Computed values

## B2Al5P7 (R3m), at 6 GPa
optPBE-vdW results
computed minimum vertical band gap: 1.383 eV

## Rb3SiTe3 (C2/m), fixed K3SiTe3 cell
HSE06 results
computed minimum vertical band gap: 2.950 eV

## Au2CO3 (P21/m)
GW (G₀W₀@HSE06) results
computed minimum vertical band gap: 2.963 eV

## Y3NbO7 (Cmcm), biaxially strained by +1.6% in the (001) plane
evGW0@r2SCAN results
computed minimum vertical band gap: 5.223 eV

## C5H3BrN2Se2 (P1), at 4 GPa
rVV10 results
computed minimum vertical band gap: 1.832 eV

## nitrogen (N) (C2/c)
DD-r2SCANH results
computed minimum vertical band gap: 15.05 eV
lab value: N2 (Pa-3): optical gap = 8.5 eV (film, 6 K, VUV absorption)

## CsHgGaF6 (P312)
OFR2 results
computed minimum vertical band gap: 3.246 eV

## K2HfClBr5 (I4mm)
r2SCAN results
computed minimum vertical band gap: 3.546 eV